crystal & space group & method & result & expt. \\
\hline
CsRbCa$_2$As$_2$ & No. 99 & r²SCAN+rVV10 shifted to the HSE06 gap & ordinary refractive index at 589 nm 2.70; n (E ∥ c, λ = 589 nm) 2.72 & - \\
BaPtAg2In4 & R-3m & r2SCAN meta-GGA & formation energy -0.4 eV per atom & - \\
CoNpI6 & C2/m & r²SCAN+U+rVV10 & effective mass of electrons 8.70 mₑ & - \\
Zr$_5$S$_8$ & No. 166 & r2SCAN meta-GGA & unscreened Drude plasma frequency ħω_p 3.62 eV; minimum principal-axis bare plasma energy ħω_p,min 3.44 eV; lowest bulk plasmon energy 19.92 eV; solar absorptance α$_s$ (opaque) 60 %; visible light transmittance of a 10 nm film 73 %; width of the hyperbolic frequency range 0.00 eV & - \\
C$_{12}$H$_{12}$N$_2$O$_4$ & No. 2 & r²SCAN+rVV10 & elastic constant C$_{45}$ 5.8 GPa; elastic constant C$_{46}$ 1.0 GPa; elastic constant C$_{56}$ 0.8 GPa & - \\
TiTa$_5$W$_2$ & No. 139 & r2SCAN meta-GGA & reflectance at 450 nm 48 %; reflectance at 550 nm 45 %; reflectance at 633 nm 49 %; reflectance at 650 nm 51 % & - \\
La$_3$Cu$_2$Zn$_2$P$_4$ & No. 164 & r2SCAN meta-GGA & per-atom electron population of the occupied Zn(3d) states 10; E$_F$-referenced center of mass of the occupied Zn 3d partial DOS -8.22 eV; per-atom electron population of the occupied P(3p) states 4.1; E$_F$-referenced center of mass of the occupied P 3p partial DOS -3.71 eV & - \\
Rb$_2$Eu$_2$BiSb & No. 99 & r²SCAN+rVV10 & magnetization M 2.3 μB per atom & - \\
Ba2ScCmO6 & Fm-3m & r2SCAN meta-GGA & mean atoms-in-molecules (AIM) basin volume for Ba 23.1 Å3; mean atoms-in-molecules (AIM) basin volume for Sc 8.2 Å3; mean Bader volume per curium atom 13.9 Å3; mean atoms-in-molecules (AIM) basin volume for O 14.0 Å3 & - \\
Pd$_2$BiSb & No. 57 & r2SCAN meta-GGA & formation energy -0.4 eV per atom & - \\
C$_{20}$H$_{18}$N$_4$NiO$_6$ & No. 2 & HSE06 hybrid DFT & computed bandgap 4.4 eV & - \\
Ba2NiPt6Si & R-3m & r2SCAN meta-GGA & mean atoms-in-molecules (AIM) basin volume for Ba 24.4 Å3; mean atoms-in-molecules (AIM) basin volume for Ni 11.5 Å3; mean atoms-in-molecules (AIM) basin volume for Pt 22.4 Å3; mean atoms-in-molecules (AIM) basin volume for Si 10.5 Å3 & - \\
Rb$_2$AgNbO$_4$ & No. 82 & HSE06 hybrid DFT & computed direct band gap 4.56 eV; bandgap calculated with spin–orbit coupling (SOC) 3.59 eV & - \\
Tl2ZnNp3O12 & C2/m & r2SCAN meta-GGA & computed E$_{CBM}$ − E$_{VBM}$ in the gapped spin channel 1.06 eV & - \\
CsMgH3 & Pmmn & r²SCAN shifted to the HSE06 gap & direct-transition absorption onset at α = 1 × 10⁴ cm⁻¹ 4.59 eV; computed E$_{onset}$ − E$_g$ 0.64 eV; direct-transition absorption onset at α = 10 × 10⁴ cm⁻¹ 5.24 eV; direct contribution to the absorption coefficient at 589 nm 0.00 per μm; maximum theoretical PV efficiency for a 0.5-micrometer-thick absorber (direct absorption only) 0.0 % & - \\
Ca$_2$MgIn$_6$ & No. 191 & r2SCAN meta-GGA & resistivity–mean free path product along the worst axis 16.1 ×10⁻¹⁶ Ω m² & - \\
Cs$_2$AgMnSe$_4$ & No. 70 & r²SCAN+rVV10 & magnetization M 0.2 μB per atom & - \\
La$_6$AuIn$_5$ & No. 71 & r2SCAN meta-GGA & total spin moment (SOC included) 0.09 μB per formula unit & - \\
Ca$_4$BiSbI$_2$ & No. 10 & r²SCAN+rVV10 & computed direct band gap with SOC 0.93 eV & - \\
CaPb2As2 & R-3m & r²SCAN+rVV10 & 400–700 nm absorption cross section per volume of a sphere in water in the small-particle limit 5.1 μm²/μm³; 700–1350 nm absorption cross section per volume of a sphere in water in the small-particle limit 1.4 μm²/μm³ & - \\
FeGa$_2$F$_9$ & No. 164 & r²SCAN+U & volume 14 A^3/atom & - \\
CH3NH3SnCl3 & Pm & r²SCAN+rVV10 & electron DOS effective mass 0.98 mₑ; effective density of states at the conduction band edge at 300 K 2.4e+19 per cm³; E$_{CB2}$ − E$_{CB1}$ 0.13 eV; hole effective mass 0.53 mₑ; m$_h$* (DOS) 0.58 mₑ; effective valence band density of states (300 K) 1.1e+19 per cm³ & - \\
Sr$_8$In & No. 139 & r2SCAN meta-GGA & mean atoms-in-molecules (AIM) basin volume for Sr 44.9 Å3; mean atoms-in-molecules (AIM) basin volume for In 78.4 Å3 & - \\
SnSiO$_3$ & No. 148 & r²SCAN+rVV10 & energy separation between the two highest valence bands 2.61 eV & - \\
CaIr$_4$In$_2$Ge$_4$ & No. 121 & r²SCAN shifted to the HSE06 gap & ordinary refractive index at 589 nm 4.61; n (E ∥ c, λ = 589 nm) 4.37 & - \\
Ti$_2$WAl & No. 123 & r2SCAN meta-GGA & shear elastic modulus 79.6 GPa; elastic modulus 203 GPa; Poisson ratio (ν) 0.28; ρ$_{calc}$ 7.90 g/cm³; K 152 GPa; universal elastic anisotropy index 0.17 & - \\
Na$_2$CuPd$_2$O$_6$ & No. 12 & r2SCAN meta-GGA & computed bandgap 0.7 eV & - \\
LaPdCu$_2$Ga$_2$ & No. 65 & r2SCAN meta-GGA & nearest-neighbour Cu–Ga distance 2.48 Å; nearest-neighbour Pd–Ga distance 2.67 Å; nearest-neighbour La–Ga distance 3.18 Å & - \\
Mg$_3$P$_2$ & No. 137 & r2SCAN meta-GGA & valence-band hole effective mass within the ab plane 1.1 mₑ; effective mass of holes in the c direction 1.5 mₑ & - \\
MnB$_4$ & No. 58 & r2SCAN meta-GGA & d(log moment)/d(log volume) 1.78; K 273 GPa & MnB4 (monoclinic, Peierls-distorted, P21/c): bulk modulus 254 GPa (synchrotron powder X-ray diffraction in diamond anvil cell) \\
CuCd(AsO4)(OH) & Pnma & r²SCAN shifted to the HSE06 gap & direct-transition absorption onset at α = 1 × 10⁴ cm⁻¹ 3.53 eV; computed E$_{onset}$ − E$_g$ 0.11 eV; direct-transition absorption onset at α = 10 × 10⁴ cm⁻¹ 3.70 eV; direct contribution to the absorption coefficient at 589 nm 0.00 per μm; maximum theoretical PV efficiency for a 0.5-micrometer-thick absorber (direct absorption only) 1.2 % & - \\
GaH$_2$P$_3$O$_{10}$ & No. 14 & r2SCAN meta-GGA & per-atom electron population of the occupied Ga(4s) states 0.5; DOS-weighted average of E − E$_{VBM}$ over occupied Ga 4s states -7.28 eV; per-atom electron population of the occupied Ga(4p) states 0.8; DOS-weighted average of E − E$_{VBM}$ over occupied Ga 4p states -5.05 eV; per-atom electron population of the occupied H(1s) states 0.4; DOS-weighted average of E − E$_{VBM}$ over occupied H 1s states -7.24 eV & - \\